crystal	space group	functional	remark	result	experimental value
B6P	Cmce	r2SCAN, harmonic	-	lowest zone-center optical phonon frequency from r2SCAN (imaginary modes shown as negative) 257 cm-1; frequency of the top phonon branch at Γ at the r2SCAN level, ignoring LO-TO splitting 1104 cm-1; minimum r2SCAN phonon frequency at cell-doubling zone-boundary points (negative if imaginary) 147 cm-1; r²SCAN minimum phonon frequency (negative if imaginary, otherwise set to 0) 0 cm-1; maximum phonon wavenumber at the r2SCAN level 1104 cm-1; mean phonon wavenumber at the r²SCAN level 690 cm-1	-
TlRuO4	P1, no. 1	DFT-r2SCAN	-	theoretical density 7.97 g/cm³; E_hull (compound itself excluded from the hull) 38 meV per atom; cohesive energy 4.21 eV per atom; total density of states (TDOS) at E_F 0.10 per eV per atom	-
Co2HfSnO6	Ibca, no. 73	r2SCAN+U+rVV10	-	atomic volume 11.6 Å³/atom	-
Cu3IrO5	P-1, no. 2	DFT-r2SCAN	without spin-orbit coupling	theoretical bandgap 0.10 eV	-
Sn2TaO6	P-31c, no. 163	r2SCAN+rVV10	-	formation energy -2.15 eV per atom	-
CuPtS2	P-4m2, no. 115	r2SCAN+rVV10	-	atomic volume 17.8 Å³/atom	-
TaGa2Ge2	I4/mmm, no. 139	DFT-r2SCAN	-	formation energy 0.09 eV per atom	-
Y5AsP3	Cmcm, no. 63	DFT-HSE06	-	theoretical density 4.69 g/cm³; E_hull (compound itself excluded from the hull) 15 meV per atom	-
LaIn3O6	Ia-3, no. 206	DFT-r2SCAN	-	formation energy -2.21 eV per atom	-
SrMn4Al2Ge4	I4/mmm, no. 139	DFT-r2SCAN	-	atomic volume 18.0 Å³/atom	-
HfOsB2	Pnma, no. 62	DFT-r2SCAN	-	bulk modulus B_0 269 GPa	-
TcAg2Zn	P-3m1, no. 164	DFT-r2SCAN	-	theoretical density 10.09 g/cm³; E_hull (compound itself excluded from the hull) 73 meV per atom; cohesive energy 3.35 eV per atom; total density of states (TDOS) at E_F 0.39 per eV per atom	-
Y2O3 (yttrium oxide)	R-3c, no. 167	DFT-r2SCAN	-	theoretical density 5.15 g/cm³; E_hull (compound itself excluded from the hull) 50 meV per atom; cohesive energy 7.17 eV per atom	Y2O3 (Ia-3): cohesive energy = 7.21 eV per atom (with the zero-point motion left in, extrapolated to 0 K, from enthalpies of formation and atomisation); Y2O3 (bixbyite, Ia-3): density = 5.04 g/cm³
LiMnSBr	Pmn2_1, no. 31	r2SCAN+U+rVV10	-	formation energy -1.36 eV per atom	-
MnTi3N3	P4/nmm	DFT-r2SCAN	-	shear elastic modulus 163 GPa; elastic modulus (E) 394 GPa	-
BaYZrPdAu	C2/m, no. 12	DFT-r2SCAN	-	net spin moment 0.00 μB/atom	-